How well do first-principles methods describe KZn4(PO4)3 (Pccn)?

Volume: calculated: DFT (r2SCAN) 13.57 Å³/atom | expt.: 13.64 Å³/atom (diffraction)